Calculated properties

compound, symmetry, system, functional, remark, result, measured
Ba3VO5, "I4/mcm, #140", -, DFT-LDA, -, enthalpy of formation -2.99 eV atom⁻¹, -
CuAu-ordered Ga0.5Al0.5N, -, -, DFT (PBEsol), -, volume 10.9 Å³ per atom, -
Cs2ClBr, P4/mmm, -1.5% biaxial strain in the (001) plane, PBEsol+D3(BJ), -, hole effective mass (harmonic mean over directions) 0.928 m₀; strain energy Es 2.239 meV/atom; average in-plane stress (σxx + σyy)/2 (tensile > 0) -0.655 GPa, -
1T-hafnium diselenide, -, "(0001) biaxial strain, ε = +2%", PBE+rVV10L, -, strain energy Es 8.130 meV/atom; average in-plane stress (σxx + σyy)/2 (tensile > 0) 2.486 GPa, -
BaPt2S3, "P41212, #92", -, revPBE, doubtful: it includes the strain energy of another functional's geometry, enthalpy of formation -0.93 eV atom⁻¹, -
Co2PtNi, "Cmmm, #65", -, DFT (PBEsol), -, density 13.03 g/cc; mean nearest-neighbour distance 2.529 Å; unit-cell edge length a 5.059 Å; b 7.259 Å; c lattice constant 2.580 Å; avg. NN distance at the Co site (12 neighbors) 2.558 Å, -
SnGe, F-43m, +3% biaxial strain in the (001) plane, DFT-LDA, -, density of states within about 0.2 eV of the Fermi energy 0.038 states/eV per atom; strain energy Es 14.03 meV/atom; average in-plane stress (σxx + σyy)/2 (tensile > 0) 2.567 GPa, -
wurtzite aluminum antimonide, -, "(0001) biaxial strain, ε = +1.2%", DFT (PBE), -, lowest optical-branch frequency at the BZ center (negative for an imaginary mode) 47.66 cm-1, -
Sr2ScNbO6, P4/mmm, -, MACE-MPA-0 (machine-learned potential), without LO-TO splitting, highest optical phonon frequency at Γ 759 cm-1, -
Li2SrV2O7, "Cmcm, #63", -, PBE+U, -, net magnetization 0.00 μ_B/atom, -
ScGe2SbTe5, "P3m1, #156", "+0.75% shear, axes [11-20] and [0001]", DFT-LDA, -, calculated minimum direct band gap 0.380 eV, -
WZ gallium arsenide, -, same cell size and shape as AlAs, DFT (PBEsol), -, polycrystalline shear modulus in the Voigt-Reuss-Hill approximation 42.36 GPa; VRH Young's modulus 104.8 GPa; elastic modulus C11 128.4 GPa; elastic modulus C12 41.77 GPa; elastic modulus C13 26.65 GPa, "unstrained GaAs (F-43m): Young's modulus 124 GPa; unstrained GaAs (zincblende, F-43m): shear modulus 48.8 GPa (isotropic polycrystal average)"
SnGeSi6, Amm2, -1.6% uniaxial strain along [010], r2SCAN meta-GGA, -, longest Sn–X distance (X = first-shell neighbor) 2.524 Å; mean transverse normal strain 0.327 %, -
B4P2AsSb, "Cm, #8", -, DFT (PBE), -, enthalpy of formation -0.02 eV atom⁻¹, -
Li2ZnTiH8, P-1, at 5 GPa, PBE0, -, calculated band gap 1.93 eV, -
Cr3FeO6, "R3, #146", "(0001) biaxial strain, ε = -3%", DFT (PBEsol), -, net magnetization 0.20 μ_B/atom, -
Mn5Se8, "C2/m, #12", -, DFT (PBEsol), doubtful, largest local magnetic moment (spin contribution) 2.691 μB, -
Al2GaP2As, "P3m1, #156", uniaxial strain ∥ [11-20]: -1%, DFT (PBE), -, volume 21.6 Å³ per atom, -
beryllium, "P63/mmc, #194", "(0001) biaxial strain, ε = -0.8%", optB86b-vdW, -, volume 7.9 Å³ per atom, unstrained Be (P63/mmc): volume 8.11 Å³/atom (diffraction)
Mg4Zn3O7, "R-3m, #166", "ordered, space group R-3m, 43% unlike pairs", MACE-MPA-0 (machine-learned potential), -, enthalpy of formation -2.23 eV atom⁻¹, -
Pb2HfZrO6, R3m, +2.4% biaxial strain in the (11-20) plane, DFT (PBE), doubtful, hole effective mass (harmonic mean over directions) 1.094 m₀, -
LaCu2Ge2, "I4/mmm, #139", under 8 GPa pressure, DFT-LDA, -, unit-cell edge length a 4.056 Å; c lattice constant 9.758 Å; density 8.508 g/cc; mean nearest-neighbour distance 2.516 Å; avg. NN distance at the Cu site (4 neighbors) 2.366 Å, "LaCu2Ge2 (CeAl2Ga2 type, I4/mmm) at ambient pressure: a = 4.265, c = 10.17 Å"
GaAl5Sb3As3, "Pm, #6", uniaxial strain ∥ [001]: +1.5%, PET-MAD-S 1.6+D3(BJ) (machine-learned potential), -, strain energy Es 1.891 meV/atom; stress along the uniaxial loading direction (positive for tension) 1.581 GPa, -
Pb2AlNbO6, P4/mmm, +1% biaxial strain in the (100) plane, DFT (PBE), -, volume 12.7 Å³ per atom, -